Calculated properties

| crystal | symmetry | theory | average volume per atom [A^3/atom] | measured |
|---|---|---|---|---|
| Sn₃Hg | P6₃/mmc, hexagonal | PBEsol | 25.5 | - |
| Mg4ZnCd3Te8 | R3m | PBE+D4 | 33.4 | - |
| Cd₆TeSSe₄ | Cm, monoclinic | r²SCAN | 29.3 | - |
| Al2Cu | P-3m1 | PET-OMat-S (machine-learned potential) | 14.7 | Al2Cu (I4/mcm): volume 14.96 Å³/atom (diffraction) |
| Ga3AsPSb | P1 | PET-OMat-S (machine-learned potential) | 24.7 | - |
| PdNiSi2 | Pmc21 | r²SCAN | 13.3 | - |
| Ag2As2S3Se3 | Cm | PET-OMat-S (machine-learned potential) | 24.3 | - |
| FeZr₃Sc₃Te₂ | Amm2, orthorhombic | PBE | 21.5 | - |
| AlGaSe₃ | Cc, monoclinic | PET-OMat-S (machine-learned potential) | 26.2 | - |
| AlMo₂WN₄ | Cm, monoclinic | PBE | 12.5 | - |
| tetragonal CrB | I4₁/amd, tetragonal | MACE-MPA-0 (machine-learned potential) | 8.2 | CrB (Cmcm): volume 8.50 Å³/atom (diffraction) |
| Pb₃C₂Ge | P3m1, trigonal | PBEsol+D3(BJ) | 22.2 | - |
| Zr₃La₄O₁₂ | R-3, rhombohedral | MACE-MPA-0 (machine-learned potential) | 14.1 | - |
| TaW₇ | P-4m2, tetragonal | PBE | 16.6 | - |
| ordered Ba₀.₅Sr₀.₅Hf₀.₅Ti₀.₅O₃ | Pmmm, orthorhombic | PBE | 13.5 | - |
| Zn₃LaO₄ | P-43m, cubic | PBEsol | 14.2 | - |
| Al₂Sc₂YN₅ | C2/m, monoclinic | PBEsol | 10.8 | - |
| ordered Cd₀.₆Zn₀.₄S₀.₆Se₀.₄ | R3m, rhombohedral | PET-OMAD-S (machine-learned potential) | 23.8 | - |
| spinel MgRh2O4 | Fd-3m | MACE-MPA-0 (machine-learned potential) | 11.6 | volume 11.08 Å³/atom (diffraction) |
| ordered Mg₀.₂₅Cd₀.₅Zn₀.₂₅S | P3m1, trigonal | PBEsol | 22.8 | - |
| ordered SrZr₀.₅Ti₀.₅O₃ | Fm-3m, cubic | LDA | 12.5 | - |
| zinc-blende ZnTe | - | LDA | 26.9 | volume 28.08 Å³/atom (diffraction) |
| Mg₄PBr₅ | P-62m, hexagonal | CHGNet 0.3.0 (machine-learned potential) | 28.7 | - |
| AlIn3N4 | P-43m | MACE-MPA-0 (machine-learned potential) | 14.5 | - |
| ordered Mg₀.₂₅Zn₀.₅Hg₀.₂₅Se | Pmm2, orthorhombic | LDA | 24.5 | - |
| 2H-Ag | - | vdW-DF-C09 | 16.9 | volume 17.81 Å³/atom (diffraction) |
| hexagonal close-packed Zr | - | PBEsol | 22.5 | volume 23.28 Å³/atom (diffraction) |
| Sn₆W₂Mo | C222, orthorhombic | LDA | 18.7 | - |
| RbCuHfN2 | P-4m2 | PBE+U | 18.8 | - |
| Ta₃Ti₂HfN₆ | Pmm2, orthorhombic | r²SCAN | 10.4 | - |
| Pb3O4 | P42/mbc | PBEsol | 18.6 | volume 18.20 Å³/atom (293 K, diffraction) |
| Si₂GeC | P-4m2, tetragonal | PBEsol | 15.0 | - |